compound; symmetry; system; functional; remark; work function [eV]; measured
ordered Hf0.5Zr0.5C; No. 123; (110) surface plane, 9.3 Å film; DFT (LDA); -; 4.10; -
TiAl2; -; (001) film, about 12 Å thick, with Ge for the outermost Al; DFT (r2SCAN); -; 3.84; -
CoAgAl2; No. 123; (110) surface plane, 4.1 Å film; DFT (LDA); -; 4.71; -
In2BiTe3; No. 164; (10-10) surface plane, 7.7 Å film; DFT-PBEsol; -; 4.18; -
ordered Ta0.5Nb0.5C; No. 187; (11-20) surface plane, 7.6 Å film; RPBE; -; 3.33; -
IrPtSi2; No. 11; (010) surface plane, 7.1 Å film; DFT-PBE; -; 4.87; -
tantalum carbide; -; slab model of the (001) surface, about 11 Å thick, with Nb for the outermost Ta; DFT-PBEsol; -; 3.70; -
CoCuAl2; P4/mmm; (110) surface, 6.1 Å film; DFT (LDA); doubtful; 4.76; -
Th2S3-type titanium(III) oxide; No. 62; (100) surface plane, 7.8 Å film; DFT (LDA); -; 5.06; Ti2O3 (R-3c): work function = 3.9 eV (single crystal, (10-12) face, UHV cleaved)
Ge3C; No. 156; (11-20) surface plane, 5.3 Å film; DFT (LDA); -; 5.04; -
TiTaW2; Cmm2; (010) surface, 4.6 Å film; DFT-PBE; -; 4.60; -
Ta2V2TeSe7; -; sheet; RPBE; doubtful; 4.74; -
ScMn2 Laves phase; -; (10-10) surface plane, 4.2 Å film; DFT (r2SCAN); doubtful; 3.20; -
RuO2; P42/mnm; (001) surface, 7.8 Å film; DFT-PBE; -; 4.42; RuO2 (tetragonal, P42/mnm): work function = 5.2 eV
hexagonal close-packed lutetium; -; (0001) surface plane, 16.4 Å film; DFT (r2SCAN); -; 3.47; Lu (hcp, P63/mmc): work function = 3.3 eV
nickel oxide; No. 131; (101) surface plane, 12.1 Å film; DFT (r2SCAN); -; 5.03; NiO (NaCl type, Fm-3m): work function = 5.55 eV
fcc platinum; -; (111) surface plane, 20.5 Å film; DFT-PBE; -; 5.64; work function = 5.93 eV ((111) face, relative to total-emission value 5.32 eV, field emission)
graphite (carbon); No. 194; 2D sheet, 3 layers; DFT (r2SCAN); doubtful; 4.32; C (graphene, P63/mmc): work function = 4.5 eV (monolayer, UPS)
scandium monosulfide; -; slab model of the (110) surface, about 9 Å thick, with Pb for the outermost Sc; DFT (LDA); -; 3.40; -
zirconium cobalt hydride; No. 63; (100) surface plane, 5.3 Å film; DFT-PBE; -; 3.64; -
HfZr2Ti3N6; C2/m; (100) surface, 4.7 Å film; DFT-PBEsol; -; 3.09; -
Zr2AlN; No. 194; (10-10) surface plane, 11.3 Å film; DFT-PBE; -; 3.82; -
Ni3Ga2Sb2; C2/m; (110) surface, 10.9 Å film; DFT (LDA); -; 4.64; -
NiCu4; -; slab model of the (001) surface, about 11 Å thick ({311} on the underlying cubic axes), with Al for the outermost Cu; BLYP; -; 3.83; -
CuSnO2; No. 99; 2D sheet, 2 layers; rev-vdW-DF2; doubtful; 5.08; -
1T'-molybdenum ditelluride; -; 2D sheet, 1 layer; rev-vdW-DF2; -; 4.69; MoTe2 (1T' (monoclinic), P21/m): work function = 4.5 eV (film, UPS)
Mn3Sn; No. 194; (0001) surface plane, 8.6 Å film; DFT-PBE; -; 4.39; -
NiCuAl; No. 216; (110) surface plane, 7.9 Å film; DFT (LDA); -; 4.60; -
FeB-type hafnium monosilicide; -; (010) surface plane, 9.4 Å film; DFT-PBEsol; -; 3.64; -
hcp Fe; P63/mmc; (0001) surface, 5.8 Å film; DFT-PBEsol; doubtful; 5.26; Fe (α, Im-3m): work function = 4.5 eV (polycrystal, Richardson value with fitted prefactor, thermionic emission)
ZrTa2C3; No. 164; (10-10) surface plane, 11.0 Å film; SCAN; -; 4.48; -
PaBr4; I41/amd; (101) surface, 11.8 Å film; DFT-PBEsol; doubtful: the cells may differ in a second way, such as a distortion that only some of them made, so their differences needn't come from the stated change; 4.73; -